Calculated properties

PdCuIn4 in I422 / PET-OMat-S (machine-learned potential) (remark: without LO-TO splitting) / top zone-centre optical mode: 177 cm⁻¹
ordered Hf0.5Ti0.5S2 in P2/m, no. 10, external pressure of 4 GPa / LDA (VWN) / calculated bandgap energy: 0.00 eV
ordered Zr0.25Ti0.75O2 in Cm, no. 8, external pressure of 20 GPa / DFT-PBEsol / calculated bandgap energy: 2.33 eV
TiGe in F-43m, on the lattice of PbGe / SevenNet-l3i5 (machine-learned potential) / polycrystalline longitudinal elastic wave velocity vl: 3.785 km s⁻¹ / transverse wave speed cT in a polycrystalline solid: 1.875 km s⁻¹ / Debye temperature from elastic constants: 194.4 K
ZnNaAs in P4/nmm, no. 129, biaxially strained by +1.5% in the (001) plane / DFT (r2SCAN) / lowest optical phonon frequency at Γ (imaginary shown as negative): 68.37 cm⁻¹
TiHf5N6 in P4/mmm, no. 123, +1% axial strain in the [100] direction / DFT-PBEsol / V/N: 11.1 Å³ per atom
MoWS3Se in P3m1, no. 156 / r²SCAN+D3(BJ) / ΔHf: -0.92 eV atom⁻¹
Ga2AgTi in Fm-3m, no. 225 / PET-OMat-S (machine-learned potential) / polycrystalline longitudinal elastic wave velocity vl: 3.871 km s⁻¹ / transverse wave speed cT in a polycrystalline solid: 1.496 km s⁻¹ / Debye temperature from elastic constants: 197.3 K
rock-salt germanium monosulfide in Fm-3m, no. 225 / DFT (r2SCAN) / V/N: 19.5 Å³ per atom; vs measured: GeS (Pnma): volume = 20.54 Å³/atom (diffraction)
cubic BaZrO3 in Pm-3m, +1.6% biaxial strain in the (110) plane / GW (G₀W₀@LDA) / calculated Eg (direct): 4.812 eV; vs measured: unstrained BaZrO3 (cubic perovskite, Pm-3m): smallest direct gap = 5.3 eV (Γ-Γ)
Ti2ZrHfO8 in Pmmm, no. 47, +2% (001) biaxial strain, out-of-plane dimension fixed / DFT (r2SCAN) / mh* (harmonic average over directions): 2.299 m0 / elastic strain energy: 17.10 meV per atom / average in-plane stress (tensile positive): 11.23 GPa
half-Heusler CdLiP / DFT-PBEsol (remark: doubtful) / static relative permittivity: 18.3
BiCs2SbO4 in P1, no. 1 / DFT-PBEsol (remark: doubtful) / mh* (harmonic average over directions): 2.564 m0
MoTiCSi in R3m, no. 160 / PET-MAD-S 1.6 (machine-learned potential) / V/N: 12.9 Å³ per atom
Pb3Mg2Se5 in I4/mmm, no. 139, +1.6% axial strain in the [100] direction / DFT-PBE / V/N: 27.1 Å³ per atom
fluorite titanium dioxide in Fm-3m, no. 225 / r²SCAN+SOC / V/N: 9.2 Å³ per atom; vs measured: TiO2 (P42/mnm): volume = 10.41 Å³/atom (diffraction)
ZrHfPb2O6 in P4/mmm, no. 123 / MACE-MPA-0 (machine-learned potential) (remark: without LO-TO splitting) / top zone-centre optical mode: 740 cm⁻¹
VGaAg2Te4 in I-4, no. 82, +2% axial strain in the [001] direction / BLYP / V/N: 33.6 Å³ per atom
ordered Sn0.5Si0.5O2 in Cmmm, no. 65 / DFT-PBEsol / calculated Eg (direct): 2.070 eV
ZnLu2S4 in Fd-3m / HSE06@PBE / calculated Eg (direct): 1.649 eV; vs measured: ZnLu2S4 (olivine type, Pnma): band gap = 3.7 eV
ZnSn in Pbca / DFT-PBE / calculated bandgap energy: 0.00 eV
MoNiCu in P3m1 / DFT (LDA) / calculated bandgap energy: 0.00 eV
InMnNa2F7 in Ima2, no. 46 / PBE+U / ΔHf: -2.95 eV atom⁻¹
Cd6HgTe7 in R3m / DFT-PBE (remark: doubtful: the gap is so narrow that the bands may be inverted) / mh* (harmonic average over directions): 0.076 m0